crystal & space group & case & method & remark & result & experiment \\
\hline
trigonal Hg₂SrAs₂ & P3̄m1 & - & PET-OMAD-S (machine-learned potential) & - & Voigt–Reuss–Hill shear modulus 18.26 GPa; Hill Young's modulus EH 48.76 GPa; elastic tensor component C11 94.96 GPa; elastic tensor component C12 35.81 GPa; elastic tensor component C13 31.34 GPa; elastic tensor component C33 65.52 GPa & - \\
cubic GeC₇ & P4̄3m & - & PET-OMat-S (machine-learned potential) & - & Voigt–Reuss–Hill shear modulus 287.0 GPa; Hill Young's modulus EH 657.7 GPa; elastic tensor component C11 640.3 GPa; elastic tensor component C12 144.1 GPa; elastic tensor component C44 316.4 GPa; νH 0.146 & - \\
CdInAlO4 & R3m & - & SevenNet-0 (machine-learned potential) & - & Voigt–Reuss–Hill shear modulus 34.88 GPa; Hill Young's modulus EH 96.93 GPa; elastic tensor component C11 191.5 GPa; elastic tensor component C12 110.0 GPa; elastic tensor component C13 119.7 GPa; elastic tensor component C33 246.4 GPa & - \\
monoclinic Ga₂Al₃N₃As₂ & Cm & - & PET-OMat-S (machine-learned potential) & - & Voigt–Reuss–Hill shear modulus 31.04 GPa; Hill Young's modulus EH 82.80 GPa; νH 0.334; polycrystalline longitudinal sound velocity 5.216 km/s; aggregate shear-wave velocity VS 2.606 km/s; Debye characteristic temperature from elastic data 353.1 K & - \\
wurtzite InP & P63mc & - & r²SCAN & - & Voigt–Reuss–Hill shear modulus 34.39 GPa; Hill Young's modulus EH 88.36 GPa; elastic tensor component C11 118.2 GPa; elastic tensor component C12 49.33 GPa; elastic tensor component C13 36.03 GPa & InP (F-43m): Young's modulus 95 GPa (polycrystal); InP (zincblende, F-43m): shear modulus 36.5 GPa (isotropic polycrystal average) \\
rhombohedral SiGe & R3̄m & - & LAK & - & Voigt–Reuss–Hill shear modulus 64.70 GPa; Hill Young's modulus EH 153.4 GPa; elastic tensor component C11 175.3 GPa; elastic tensor component C12 39.21 GPa; elastic tensor component C13 29.97 GPa & - \\
TiN & - & P = 9 GPa & GFN1-xTB (tight binding) & - & Voigt–Reuss–Hill shear modulus 112.2 GPa; Hill Young's modulus EH 295.6 GPa; elastic tensor component C11 425.4 GPa; elastic tensor component C12 189.9 GPa; elastic tensor component C44 108.7 GPa; νH 0.317 & TiN (Fm-3m) at ambient pressure: shear modulus 173 GPa (Brillouin scattering), Young's modulus 343 GPa, Poisson's ratio 0.19 (polycrystal, 298 K); TiN (cubic, Fm-3m) at ambient pressure: C11 625 GPa, C12 165 GPa, C44 163 GPa \\
orthorhombic Cr₃ZrN₄ & Cmmm & - & PET-OMat-S (machine-learned potential) & - & Voigt–Reuss–Hill shear modulus 132.5 GPa; Hill Young's modulus EH 328.3 GPa; νH 0.239; polycrystalline longitudinal sound velocity 7.760 km/s; aggregate shear-wave velocity VS 4.544 km/s; Debye characteristic temperature from elastic data 700.7 K & - \\
Mg2SSe & R-3m & - & PBEsol & - & Voigt–Reuss–Hill shear modulus 48.82 GPa; Hill Young's modulus EH 119.1 GPa; elastic tensor component C11 135.6 GPa; elastic tensor component C12 38.52 GPa; elastic tensor component C13 38.76 GPa & - \\
tetragonal Ga₂Fe & P4/mmm & - & MACE-MPA-0 (machine-learned potential) & - & Voigt–Reuss–Hill shear modulus 42.54 GPa; Hill Young's modulus EH 110.5 GPa; elastic tensor component C11 153.2 GPa; elastic tensor component C12 51.71 GPa; elastic tensor component C13 67.20 GPa; elastic tensor component C33 144.3 GPa & - \\
MgZn5O6 & Cm & - & SevenNet-l3i5 (machine-learned potential) & - & Voigt–Reuss–Hill shear modulus 40.29 GPa; Hill Young's modulus EH 109.3 GPa; νH 0.357; polycrystalline longitudinal sound velocity 6.021 km/s; aggregate shear-wave velocity VS 2.839 km/s; Debye characteristic temperature from elastic data 411.2 K & - \\
Ta2Zr3C5 & P-6m2 & - & SevenNet-l3i5 (machine-learned potential) & - & Voigt–Reuss–Hill shear modulus 46.55 GPa; Hill Young's modulus EH 131.3 GPa; elastic tensor component C11 375.1 GPa; elastic tensor component C12 177.3 GPa; elastic tensor component C13 136.5 GPa; elastic tensor component C33 555.3 GPa & - \\
ferroelectric NbLiO₃ & - & - & PBEsol & - & Voigt–Reuss–Hill shear modulus 67.24 GPa; Hill Young's modulus EH 169.1 GPa; elastic tensor component C11 202.1 GPa; elastic tensor component C12 61.44 GPa; elastic tensor component C13 71.70 GPa & shear modulus 66.2 GPa (trigonal, single crystal, 293 K, Hill average of single-crystal constants, adiabatic, resonance), Young's modulus 170 GPa, C11 203 GPa (single crystal), C12 53 GPa (single crystal, constant field), C13 75 GPa (single crystal) \\
hexagonal ZnTe & P6₃mc & - & LDA & - & Voigt–Reuss–Hill shear modulus 25.78 GPa; Hill Young's modulus EH 66.89 GPa; elastic tensor component C11 91.89 GPa; elastic tensor component C12 40.60 GPa; elastic tensor component C13 30.23 GPa & ZnTe (F-43m): shear modulus 23.4 GPa, Young's modulus 61.1 GPa \\
KYSi2O6 & P4/mmm & at 4 GPa & PBEsol & - & Voigt–Reuss–Hill shear modulus 167.4 GPa; Hill Young's modulus EH 410.0 GPa; elastic tensor component C11 386.1 GPa; elastic tensor component C12 163.1 GPa; elastic tensor component C13 179.6 GPa & - \\
rhombohedral TiZr₂Hf₂Se₁₀ & R3̄m & - & SevenNet-l3i5 (machine-learned potential) & doubtful: it relaxed to a cell whose proportions differ from the given one's by over 8% & Voigt–Reuss–Hill shear modulus 30.90 GPa; Hill Young's modulus EH 82.29 GPa; elastic tensor component C11 228.5 GPa; elastic tensor component C12 76.81 GPa; elastic tensor component C13 61.45 GPa; elastic tensor component C33 60.83 GPa & - \\
rhombohedral PbMgN₂ & R3̄m & - & PBEsol & - & Voigt–Reuss–Hill shear modulus 94.07 GPa; Hill Young's modulus EH 230.8 GPa; elastic tensor component C11 303.5 GPa; elastic tensor component C12 82.52 GPa; elastic tensor component C13 56.14 GPa & - \\
monoclinic Cd₄SSeTe₂ & Pm & - & PBEsol & - & Voigt–Reuss–Hill shear modulus 14.06 GPa; Hill Young's modulus EH 38.34 GPa & - \\
TiO2 & P3221 & - & PBEsol & - & Voigt–Reuss–Hill shear modulus 13.07 GPa; Hill Young's modulus EH 36.08 GPa; elastic tensor component C11 73.85 GPa; elastic tensor component C12 34.46 GPa; elastic tensor component C13 40.33 GPa & TiO2 (P42/mnm): Young's modulus 284.2 GPa (density 4250 kg/m3, read from graph); TiO2 (phase not stated): shear modulus 111.5 GPa (ceramic, pore-free) \\
rhombohedral BiScTi₂O₆ & R3 & - & SevenNet-0 (machine-learned potential) & doubtful: it relaxed to a cell whose proportions differ from the given one's by over 8% & Voigt–Reuss–Hill shear modulus 45.32 GPa; Hill Young's modulus EH 122.6 GPa; elastic tensor component C11 215.9 GPa; elastic tensor component C12 125.4 GPa; elastic tensor component C13 102.5 GPa; elastic tensor component C33 168.4 GPa & - \\
rhombohedral TaZr & R3̄m & - & EAM (force field) & - & Voigt–Reuss–Hill shear modulus 24.94 GPa; Hill Young's modulus EH 69.60 GPa; elastic tensor component C11 169.8 GPa; elastic tensor component C12 90.62 GPa; elastic tensor component C13 73.53 GPa; elastic tensor component C33 182.4 GPa & - \\
rhombohedral Ti₂NiFeO₆ & R3 & - & SevenNet-0 (machine-learned potential) & - & Voigt–Reuss–Hill shear modulus 27.29 GPa; Hill Young's modulus EH 76.55 GPa; elastic tensor component C11 214.3 GPa; elastic tensor component C12 122.8 GPa; elastic tensor component C13 87.43 GPa; elastic tensor component C33 172.5 GPa & - \\
rhombohedral ZrFeO₃ & R3̄ & - & SevenNet-0 (machine-learned potential) & not the ground state & Voigt–Reuss–Hill shear modulus 25.36 GPa; Hill Young's modulus EH 71.38 GPa; νH 0.407; polycrystalline longitudinal sound velocity 5.596 km/s; aggregate shear-wave velocity VS 2.212 km/s; Debye characteristic temperature from elastic data 321.5 K & - \\
orthorhombic CuMgO₂ & Amm2 & - & PET-OMat-S (machine-learned potential) & - & Voigt–Reuss–Hill shear modulus 54.05 GPa; Hill Young's modulus EH 141.4 GPa; highest Gamma-point phonon wavenumber of the calculated cell 548.8 1/cm; νH 0.308; polycrystalline longitudinal sound velocity 6.611 km/s; aggregate shear-wave velocity VS 3.483 km/s & - \\
trigonal Ge₂S₃Se & P3m1 & - & PBE+D3(BJ) & - & Voigt–Reuss–Hill shear modulus 22.51 GPa; Hill Young's modulus EH 56.79 GPa; elastic tensor component C11 131.9 GPa; elastic tensor component C12 48.00 GPa; elastic tensor component C13 14.42 GPa; elastic tensor component C33 32.87 GPa & - \\
CdTe & - & - & PBE & - & Voigt–Reuss–Hill shear modulus 13.36 GPa; Hill Young's modulus EH 35.59 GPa; elastic tensor component C11 46.15 GPa; elastic tensor component C12 29.89 GPa; elastic tensor component C44 18.63 GPa & shear modulus 14.2 GPa, Young's modulus 38.4 GPa, C11 55.7 GPa (zincblende, 77 K), C12 37.4 GPa (293 K), C44 19.94 GPa (zincblende, 298 K) \\
trigonal AlGa₂BAs₄ & P3m1 & - & PET-OMAD-S (machine-learned potential) & - & Voigt–Reuss–Hill shear modulus 41.92 GPa; Hill Young's modulus EH 106.1 GPa; elastic tensor component C11 127.9 GPa; elastic tensor component C12 50.74 GPa; elastic tensor component C13 36.51 GPa; elastic tensor component C33 176.2 GPa & - \\
PtNiSi & F-43m & - & SevenNet-0 (machine-learned potential) & - & Voigt–Reuss–Hill shear modulus 27.56 GPa; Hill Young's modulus EH 78.73 GPa; elastic tensor component C11 212.1 GPa; elastic tensor component C12 169.4 GPa; elastic tensor component C44 32.68 GPa & - \\
tetragonal VSrP₂ & I4/mmm & - & PET-OMat-S (machine-learned potential) & - & Voigt–Reuss–Hill shear modulus 43.94 GPa; Hill Young's modulus EH 109.8 GPa; elastic tensor component C11 127.5 GPa; elastic tensor component C12 38.95 GPa; elastic tensor component C13 47.12 GPa; elastic tensor component C33 136.6 GPa & - \\
GaAs & - & - & MS2 & - & Voigt–Reuss–Hill shear modulus 44.58 GPa; Hill Young's modulus EH 111.4 GPa; elastic tensor component C11 115.6 GPa; elastic tensor component C12 53.53 GPa; elastic tensor component C44 56.81 GPa & shear modulus 48.7 GPa, Young's modulus 119 GPa (single crystal), C11 118.8 GPa (single crystal, 293 K, ultrasonic), C12 53.8 GPa (zincblende, 300 K, recommended value), C44 59.4 GPa (zinc blende, 300 K) \\
HgZnSe2 & R3m & - & PBE & doubtful & Voigt–Reuss–Hill shear modulus 17.87 GPa; Hill Young's modulus EH 47.74 GPa; elastic tensor component C11 73.06 GPa; elastic tensor component C12 35.36 GPa; elastic tensor component C13 32.82 GPa; elastic tensor component C33 90.06 GPa & - \\
1T-SnSe₂ & P3̄m1 & - & rev-vdW-DF2 & - & Voigt–Reuss–Hill shear modulus 18.10 GPa; Hill Young's modulus EH 45.73 GPa; elastic tensor component C11 97.77 GPa; elastic tensor component C12 27.52 GPa; elastic tensor component C13 17.09 GPa & - \\